Simulation summary

Formula; Symmetry; Case; measured; Theory; Remark; Result
Sr2ZnGa2; No. 12; neutral Zn-on-Ga antisite (4-fold site), supercell size: 30 atoms, reference: pure elements; -; DFT (PBEsol); -; formation energy E_f 0.47 eV
NaMg2AlSe4; I-42m; -; -; r²SCAN+rVV10; -; calculated minimum vertical band gap 3.186 eV
Cs2SrSn2Se4(010) slab; No. 12; film thickness 8.5 Å; -; DFT (PBEsol); doubtful: the cells may differ in a second way, such as a distortion that only some of them made, so their differences needn't come from the stated change; E_surf 0.32 J/m²
Ti2V2GaS8; Imm2; -; -; DFT (r2SCAN); -; V/N 18.8 A^3/atom
CuIn6Sb2; No. 189; -; -; MACE-MPA-0 (machine-learned potential); without LO-TO splitting; highest optical phonon frequency at Γ 119 1/cm
NiGa2O4; I41/amd; Ti substituting for Ga, 1 in 8; -; DFT (PBEsol); -; "density of states N(E) averaged over approximately E_F ± 0.4 eV 0.461 states/eV per atom; spin polarization P close to the Fermi level -99.93 %; net μ_spin per cell 7 Bohr magnetons; largest atomic spin magnetic moment 1.400 Bohr magnetons"
MgCuAs; No. 186; -; MgCuAs (P4/nmm): volume 16.31 Å³/atom (diffraction); DFT (PBEsol); -; V/N 16.1 A^3/atom
Mg2Hf2Pt3; R-3m; Zr substituting for Hf, 1 in 8; -; hybrid DFT (HSE06); -; density of states N(E) averaged over approximately E_F ± 0.4 eV 0.367 states/eV per atom
Nb5W3; P4/mmm; -; -; rev-vdW-DF2; -; calculated energy band gap 0.00 eV
Hf3TiSe8; No. 166; sheet, 1 monolayer; -; vdW-DF3-opt1; -; CBM depth below vacuum 5.39 eV
B2 CoFe; No. 221; Au incorporated on the Co sublattice, site fraction 1/16; -; SCAN+rVV10; -; "density of states N(E) averaged over approximately E_F ± 0.4 eV 0.511 states/eV per atom; spin polarization P close to the Fermi level -50.09 %; net μ_spin per cell 74.3 Bohr magnetons; largest atomic spin magnetic moment 2.971 Bohr magnetons"
SrCuGaN; P4/nmm; -; -; hybrid DFT (HSE06); -; density of states N(E) averaged over approximately E_F ± 0.4 eV 0.230 states/eV per atom